| formula | symmetry | case | experiment | theory | remark | result |
|---|---|---|---|---|---|---|
| Pb3HgSSe3 | #8 | - | - | MACE-MPA-0 (machine-learned potential) | without LO-TO splitting | top zone-centre optical mode 216 cm^-1 |
| SrGeTe2 | #123 | - | - | WC | doubtful | orientationally averaged effective hole mass (harmonic average) 0.148 mₑ |
| trichromium silicide | #225 | - | - | DFT-PBEsol | - | magnetic moment 0.2 μ_B/atom |
| MgCaSTe | #38 | in the MgCdSTe lattice | - | DFT-r2SCAN | doubtful: it relaxed to a cell whose proportions differ from the given one's by over 8% | computed direct band gap 1.921 eV |
| rock-salt indium phosphide | - | uniaxially strained by +2.4% along [110] | unstrained InP (F-43m): volume = 25.27 Å³/atom (diffraction) | GFN1-xTB (tight binding) | - | volume per atom 20 Å3/atom |
| CO2 | Pa-3 | - | volume = 14.82 Å³/atom (150 K, diffraction) | r2SCAN+rVV10 | - | volume per atom 13 Å3/atom |
| Ti2Pt3 | #63 | uniaxially strained by +2.4% along [001] | - | PET-MAD-S 1.6 (machine-learned potential) | - | E(ε) − E(0) 6.252 meV per atom; σ_uniaxial (tensile > 0) 5.314 GPa |
| CaZnCdSeO6 | R3 | on the lattice of CaZnCdTeO6 | - | B3PW91 | doubtful: a control may not isolate what it is meant to, or may not be quite as described | computed band gap 3.2 eV |
| Ba2MoWO6 | Fm-3m | - | - | DFT-r2SCAN | - | bulk modulus K 177 GPa |
| Na3AuTe2 | #214 | uniaxially strained by +2.4% along [111] | - | DFT-HSE06 | - | unit-cell parameter a 11.45 Å; ρ_calc 4.614 g/cm^3; mean nearest-neighbour distance 2.893 Å; min. Na–1NN distance 3.182 Å; first-shell Na bond distance (max.) 3.613 Å; mean strain normal to the load axis -0.658 % |
| potassium cobalt fluoride | #123 | uniaxially strained by +1.5% along [001] | unstrained KCoF3 (Pm-3m): volume = 13.49 Å³/atom (diffraction) | DFT-r2SCAN | - | volume per atom 13 Å3/atom |
| silicon-I | - | - | shear modulus = 66.7 GPa (298 K, Voigt-Reuss-Hill average), Young's modulus = 165 GPa, C11 = 166 GPa (diamond, ultrasonic wave propagation), C12 = 65.2 GPa (single crystal, 300 K), C44 = 79.6 GPa (single crystal, 298 K, adiabatic), Poisson's ratio = 0.223 | PET-OMat-S (machine-learned potential) | - | G_Hill 59.82 GPa; Hill Young's modulus EH 145.8 GPa; C11 147.1 GPa; C12 55.93 GPa; C44 71.74 GPa; νH 0.219 |